DFT results

| formula | space group | system | functional | remark | computed band gap E_g [eV] | experiment |
|---|---|---|---|---|---|---|
| LuYO3 | P3m1 | - | HSE06@PBE | - | 5.94 | - |
| Ga2Al2P3As | Cm | (010) surface, 9.8 Å film | HSE06@PBE | - | 2.24 | - |
| rutile O2Ti(100) surface | - | 13.9 Å film | DFT-HSE06 | - | 3.72 | bulk O2Ti (rutile, P42/mnm): band gap 3.0 eV (bulk) |
| orthorhombic InLiSe2(010) surface | - | 4.3 Å film | PBE0@PBE | - | 3.86 | bulk InLiSe2 (Pna21): band gap 2.86 eV |
| ilmenite-type MgSnO3 | R-3 | - | BLYP+D3(BJ) | - | 2.54 | MgSnO3 (phase not stated): optical gap 3.38 eV (film, direct allowed, spray-deposited from 1:1 Mg:Sn solution, annealed at 500 C, Tauc plot) |
| GeSe2O6 | P21/c | (010) surface, 7.0 Å film | DFT-PBE | - | 3.27 | bulk GeSe2O6 (P21/c): band gap 5.27 eV (powder, optical diffuse reflectance) |
| CaGeH2O4 | I-42d | - | LAK | - | 5.10 | - |
| Ge2NiPd(010) surface | P21/m | 5.2 Å film | DFT-PBE | - | 0.00 | - |
| rock-salt PbSe(110) surface | Fm-3m | 8.6 Å film | DFT-HSE06 | - | 1.63 | bulk PbSe (Fm-3m): band gap 0.28 eV (direct) |
| AlCInTe(11-20) surface | R3m | 7.7 Å film | HSE06@PBE | - | 1.63 | - |
| CoFe5Mn2 | C2/m | - | DFT-PBEsol | - | 0.00 | - |
| B2 MnPd | - | - | DFT (LDA) | not the ground state | 0.00 | MnPd (P4/mmm): band gap 0 eV (metallic, no gap) |
| spinel Ge3N4 | - | - | PBE0 | - | 3.96 | - |
| Y2O3 | R-3c | - | HSE06@PBE | - | 6.09 | Y2O3 (Ia-3): optical gap 5.61 eV (polycrystal, Tauc analysis of the UV absorption edge) |
| GeO4Sn(001) surface | P21/c | 7.5 Å film | HSE06@PBE | - | 2.14 | - |
| Be4SSe3 | P-43m | - | GLLB-SC | - | 4.11 | - |
| MoSe4Ti | Pmma | sheet, 3 layers | PBE+D3(BJ) | - | 0.00 | - |
| WC-type MoP(11-20) surface | - | 6.5 Å film | DFT (LDA) | - | 0.00 | bulk MoP (P-6m2): band gap 0 eV (a metal, no gap) |
| Cd4SSe2Te | P-42m | - | PBEsol+D3(BJ) | - | 0.49 | - |
| rutile HfO2(001) surface | P42/mnm | 8.0 Å film | DFT-r2SCAN | - | 3.77 | bulk HfO2 (phase not stated): band gap 6.0 eV |
| half-Heusler FeSbTa | - | - | DFT-HSE06 | doubtful: the run may have ended in a false, metastable or unconverged electronic or spin state | 1.55 | band gap 0.53 eV (room-temperature FTIR reflectance) |
| TiCoGe | P-62m | - | DFT-PBEsol | - | 0.00 | - |
| cubic RbBH4 | F-43m | (001) surface, 10.4 Å film | DFT-HSE06 | - | 6.71 | - |
| B12Y(001) surface | Fm-3m | 7.5 Å film | DFT-PBEsol | - | 0.00 | bulk B12Y (Fm-3m): band gap 0 eV (a metal, no gap) |
| CZr | - | (001) film, about 9 Å thick | DFT-PBEsol | - | 0.00 | - |
| ε-In2S3(0001) surface | - | 5.9 Å film | DFT-PBEsol | - | 1.32 | bulk In2S3 (I41/amd): band gap 2.1 eV |
| zinc-blende GeSi | - | - | HSE03 | - | 1.01 | Si0.5Ge0.5 (alloy, amorphous): optical gap 1.45 eV (film, hydrogenated a-Si,Ge:H, about 50 at.% Ge, glow discharge, Tauc plot) |
| BiLi4Nb2O12Ta | R3 | - | DFT-HSE06 | - | 3.40 | - |
| CsI3(010) surface | Pnma | 10.2 Å film | PBE0@PBE | - | 3.36 | bulk CsI3 (Pnma): band gap 1.79 eV (single crystal) |
| tetragonal O3SrZr | - | - | HSE06@PBE | - | 5.60 | - |
| SiGe7 | P-43m | - | PBE0 | - | 1.31 | - |
| zinc-blende GaP(110) surface | - | 9.6 Å film | DFT-HSE06 | - | 1.57 | bulk GaP (zincblende, F-43m): band gap 2.3 eV (300 K) |